## MgO [F-43m]
RPA@r2SCAN results
formation energy: -2.91 eV atom⁻¹
expt.: MgO (Fm-3m): formation enthalpy -597.98 kJ/mol (298 K)

## AuCl (gold(I) chloride) [I41/amd], (001) plane strained biaxially by +1.5%
PBEsol+D3(BJ) results
calculated direct gap E_g,dir: 1.809 eV

## Ga3AlPSb3 [Pmm2]
r2SCAN results
electron effective mass m*: 0.15 m0

## Ru6Zn2Si3Ge [I4mm]
MACE-MPA-0 (machine-learned potential) results
mean atomic volume: 13.2 Å3/atom

## Ag2SbAlTe4 [I-4]
r2SCAN+D3(BJ)-ATM results
hole effective mass (harmonic mean over directions): 0.448 m0

## K3Br2ClF6 [C2/m]
PBEsol results
formation energy: -1.80 eV atom⁻¹

## ordered Ba0.5Sr0.5AgGa3 [Amm2]
HISS results
calculated bandgap: 0.00 eV

## NbAs (niobium arsenide) [I41md], [100]–[001] shear strain: +3.6%
r2SCAN results
remark: without LO-TO splitting
highest optical phonon frequency at Γ: 271 cm-1
expt.: unstrained NbAs (non-centrosymmetric body-centred tetragonal (NbAs type), I41md): highest zone-centre phonon 268.2 cm⁻¹ (single crystal, 300 K, polarized micro-Raman)